Calculated properties

Pd5Pt3Si8 (space group Cm, monoclinic) by PET-OMat-S (machine-learned potential) => minimum optical phonon frequency ω_min at the Γ point (imaginary modes negative) 54.05 cm-1
CoPt (space group Pm-3m, cubic) by PBE => average volume per atom 13.7 Å3/atom; vs experiment: CoPt (P4/mmm): volume = 13.34 Å³/atom (diffraction)
Sb2S3 (space group R-3m), +0.75% biaxial strain in the (0001) plane by PBE+D3(BJ) => minimum optical phonon frequency ω_min at the Γ point (imaginary modes negative) 55.72 cm-1
ordered Ca0.5Sr0.5F2 (space group P4/nmm, tetragonal) by PBE+D3(BJ) => density ρ 3.476 g/cc, average distance from each atom to its closest neighbor 2.276 Å, lattice parameter along the a axis 4.569 Å, lattice constant c 9.323 Å, average nearest-neighbor distance at the 5-coordinate Sr site 2.322 Å
Cr4GeS8 (space group F-43m, cubic) by r2SCAN (remark: doubtful: the run may have ended in a false, metastable or unconverged electronic or spin state) => electron effective mass m* 0.38 m_e
O3SnSr (space group R-3, rhombohedral), -1% strain applied along the [0001] axis by HSE06@PBE => calculated E_gap 4.47 eV; vs experiment: unstrained O3SnSr (Pnma): band gap = 3.9 eV (powder, 295 K, UV-Vis-NIR reflectance)
NbO4Y (space group P2/c, monoclinic), (010) in-plane biaxial strain of +1% by PBEsol (remark: without LO-TO splitting) => maximum zone-center phonon frequency (no LO-TO splitting) 786 cm-1; vs experiment: unstrained NbO4Y (M fergusonite (monoclinic), C2/c): highest zone-centre phonon = 832 cm⁻¹ (Raman-active modes only, Raman spectroscopy)
eta-AuSn4 (space group Ccce, orthorhombic), (001) in-plane biaxial strain of +1% by LDA+SOC => DOS near EF (about ±0.2 eV) 0.468 states/eV per atom